Compound; Symmetry; Functional; Remark; Volume [Å³/atom]; expt.
TiAg; Pmma, no. 51; HISS; doubtful; 17.6; TiAg (P4/mmm): volume = 17.17 Å³/atom (diffraction)